DFT results

As measured, CeN (Fm-3m) has a formation enthalpy of -1.69 eV/atom (rock salt). Calculations on rock salt cerium nitride with rVV10 yield a formation energy per atom of -1.60 eV atom⁻¹.
With vdW-DF2, we obtain for Na2SrGeS4 (R3c) a formation energy per atom of -1.33 eV atom⁻¹.
Experiment gives RbBO2 (R-3c) a formation enthalpy of -971 kJ/mol, or -2.516 eV/atom (298 K). Calculations on rubidium metaborate (R-3c, no. 167) with DFT (LDA) yield a formation energy per atom of -2.52 eV atom⁻¹.
In experiments on TeO2 (P41212), the formation enthalpy is -77.69 kcal/mol (298 K). With revTPSS, we obtain for α-tellurium dioxide (P4<sub>1</sub>2<sub>1</sub>2, no. 92) a formation energy per atom of -1.02 eV atom⁻¹.
Calculations on Au<sub>2</sub>V (Cmcm, no. 63) with DFT (LDA) yield a formation energy per atom of -0.02 eV atom⁻¹.
Experimentally, CdO (Fm-3m) has a formation enthalpy of -258.35 kJ/mol (single crystal, 298 K). Calculations on rock salt cadmium oxide with B3LYP yield a formation energy per atom of -1.10 eV atom⁻¹.
Calculations on MoSi2-type Al<sub>2</sub>Os with DFT (r2SCAN) yield a formation energy per atom of -0.64 eV atom⁻¹.
With RPBE, we obtain for lutetium manganite (P6<sub>3</sub>cm, no. 185) a formation energy per atom of -2.50 eV atom⁻¹.
With r²SCAN+rVV10, corrected for spin-orbit coupling, we obtain for L12 CrPt<sub>3</sub> (Pm-3m, no. 221) a formation energy per atom of -0.32 eV atom⁻¹.
Calculations on LiSrBO3 (P21/c) with DFT (r2SCAN) yield a formation energy per atom of -2.86 eV atom⁻¹.
With r²SCAN+D4, we obtain for LiGaO2 (Pna21) a formation energy per atom of -2.25 eV atom⁻¹.
In experiments on Na2S2 (P63/mmc), the formation enthalpy is -1.03 eV/atom (powder, 298.15 K, experimental value quoted from the National Bureau of Standards tables). With HSEsol, we obtain for β-sodium disulfide (P6<sub>3</sub>/mmc, no. 194) a formation energy per atom of -0.93 eV atom⁻¹.
With B3LYP, we obtain for NbSe3 (P21/m) (remark: it relaxed far from the starting structure) a formation energy per atom of -0.71 eV atom⁻¹.
Calculations on defect chalcopyrite mercury indium selenide with B3LYP yield a formation energy per atom of -0.56 eV atom⁻¹.
Measurements on Mg3Al2Si3O12 (Ia-3d) find a formation enthalpy of -6285 kJ/mol, or -3.257 eV/atom (pyrope, 298.15 K). With r²SCAN+D4, we obtain for Mg3Al2Si3O12 (Ia-3d) a formation energy per atom of -3.16 eV atom⁻¹.
Calculations on VMoO5 (P4/n) with optB88-vdW yield a formation energy per atom of -2.35 eV atom⁻¹.
With vdW-DF-cx, we obtain for cubic rubidium hexaiodotellurate a formation energy per atom of -0.79 eV atom⁻¹.
With PBE+D3, we obtain for Ba<sub>8</sub>S<sub>15</sub>Sn<sub>4</sub> (Pca2<sub>1</sub>, no. 29) a formation energy per atom of -1.56 eV atom⁻¹.
Calculations on dicalcium nitride (R-3m, no. 166) with PBE0 yield a formation energy per atom of -0.74 eV atom⁻¹.
Calculations on molybdenum antimonide (Im-3m, no. 229) with DFT (PBE) yield a formation energy per atom of 0.00 eV atom⁻¹.
With BEEF-vdW, we obtain for D-type erbium(III) sulfide a formation energy per atom of -2.11 eV atom⁻¹.
As measured, CsPbI3 (Pnma) has a formation enthalpy of -538.9 kJ/mol (solution calorimetry in DMSO). With rVV10, we obtain for delta-CsPbI3 (Pnma) a formation energy per atom of -1.06 eV atom⁻¹.
In experiments on Cd3As2 (I41/acd), the formation enthalpy is -9.1 kcal/mol, or -0.0789 eV/atom (tetragonal, 298 K). Calculations on alpha-cadmium arsenide (I4<sub>1</sub>/acd, no. 142) with PBE0 yield a formation energy per atom of -0.17 eV atom⁻¹.
When ZrB2 (P6/mmm) is measured, the formation enthalpy is -1.115 eV/atom (single crystal, 298.15 K, recommended value). With optB86b-vdW, we obtain for AlB2-type zirconium diboride (P6/mmm, no. 191) a formation energy per atom of -1.06 eV atom⁻¹.
Calculations on C15 LaRh2 (Fd-3m) with B3LYP yield a formation energy per atom of -0.89 eV atom⁻¹.
When K2SO4 (Pnma) is measured, the formation enthalpy is -342.66 kcal/mol (II, 298 K). Calculations on K2SO4 (Pnma) with SCAN yield a formation energy per atom of -2.09 eV atom⁻¹.
With r²SCAN+D4, we obtain for cyanospinel potassium tetracyanocadmate a formation energy per atom of -0.11 eV atom⁻¹.
In experiments on CeC2 (I4/mmm), the formation enthalpy is -97.1 kJ/mol (tetragonal, 298 K). Calculations on tetragonal cerium dicarbide (I4/mmm, no. 139) with LAK yield a formation energy per atom of -0.28 eV atom⁻¹.
Measurements on HfMn2 (P63/mmc) find a formation enthalpy of -60.9 kJ/mol (powder, high-temperature direct synthesis calorimetry). With revPBE, we obtain for C14 HfMn<sub>2</sub> (P6<sub>3</sub>/mmc, no. 194) a formation energy per atom of -0.24 eV atom⁻¹.
When KHF2 (I4/mcm) is measured, the formation enthalpy is -920 kJ/mol, or -2.38 eV/atom (298 K). With BEEF-vdW, we obtain for α-potassium bifluoride (I4/mcm, no. 140) a formation energy per atom of -2.34 eV atom⁻¹.
Calculations on HfAg (P4/nmm) with LAK yield a formation energy per atom of 0.01 eV atom⁻¹.
Experiment gives FeSO4·H2O (C2/c) a formation enthalpy of -1243.7 kJ/mol for FeSO4(H2O), or -1.4322 eV/atom (298 K). With r²SCAN+U, we obtain for kieserite-type FeSO<sub>4</sub>·H<sub>2</sub>O a formation energy per atom of -1.48 eV atom⁻¹.